First-principles data

According to r²SCAN+rVV10, Zn₂GeTe₄ (I4̄2m) has a calculated bandgap energy of 0.7 eV. At the r²SCANh level, Cs2Se3 (Cmc21) shows a calculated bandgap energy of 1.7 eV. According to HSE06, LaLuS₃ (Pnma) has a calculated bandgap energy of 3.4 eV. According to DD-RSH-CAM with spin-orbit coupling, Mg₂GaSbO₆ (R3) has a calculated bandgap energy of 6.8 eV. According to HSE06, SrCd2O3 (Immm) has a calculated bandgap energy of 1.3 eV. At the HSE06 level, Ag₂GeSeS₂ (Cmc2₁) shows a calculated bandgap energy of 1.5 eV. At the DD-r²SCANH with spin-orbit coupling level, Ba₂BiNbO₆ (C2/m) shows a calculated bandgap energy of 3.1 eV. In the lab, Ba2BiNbO6 (double perovskite, R-3) shows a band gap of 2.8 eV (film, 300 K, UV-vis-NIR absorption). At the r²SCANh level, CsBe₂(BO₃)F₂ (CBBF) (R32) shows a calculated bandgap energy of 7.5 eV. Experiment gives it an optical gap of 8.23 eV (UV absorption edge). At the r2SCAN level, stannite Cu₂ZnSiTe₄ (I4̄2m) shows a calculated bandgap energy of 0.5 eV. In the lab, it shows a band gap of 1.47 eV (tetragonal). According to HSE06, Lu2CdSe4 (Fd-3m) has a calculated bandgap energy of 1.5 eV. According to r2SCAN, SrRh₄Si₃ (P2₁/m) has a calculated bandgap energy of 0.0 eV. According to HSE06, N (nitrogen) (P4₂/mnm) has a calculated bandgap energy of 9.2 eV. In experiments on N2 (Pa-3), the optical gap is 8.5 eV (film, 6 K, VUV absorption). At the HSE06 level, Ag₂InBSe₄ (I4̄) shows a calculated bandgap energy of 1.5 eV. At the HSE06 level, MgTeO₄ (P2₁/c) shows a calculated bandgap energy of 3.4 eV. At the HSE06 level, Tl2Sn2S3 (C2/c) shows a calculated bandgap energy of 1.4 eV. According to HSE06+D3, ordered As₂Se₁.₅S₁.₅ (Pmc2₁) has a calculated bandgap energy of 1.2 eV. In experiments on As2Se1.5S1.5 (amorphous), the optical gap is 2.0 eV. At the HSE06 level, ordered BeTe₀.₅S₀.₅ (I4̄2d) shows a calculated bandgap energy of 3.0 eV. According to DD-r²SCANH with spin-orbit coupling, Ba3In2O6 (I4/mmm) has a calculated bandgap energy of 3.0 eV. Experiment gives it a band gap of 2.8 eV (tetragonal, powder). According to r²SCANh, CdAlBiTe (Pca2₁) has a calculated bandgap energy of 1.1 eV. At the HSE06+D3 level, KLiTe (P4/nmm) shows a calculated bandgap energy of 3.7 eV. At the r²SCANh level, K2W2O7 (P21/c) shows a calculated bandgap energy of 3.7 eV. According to DD-r²SCANH with spin-orbit coupling, pyrite-type magnesium ditelluride (Pa3̄) has a calculated bandgap energy of 1.9 eV. According to HSE06, Na6MgCl8 (Fm-3m) has a calculated bandgap energy of 6.6 eV. At the evGW0 level, AgBSe2 (I-42d) shows a calculated bandgap energy of 2.9 eV.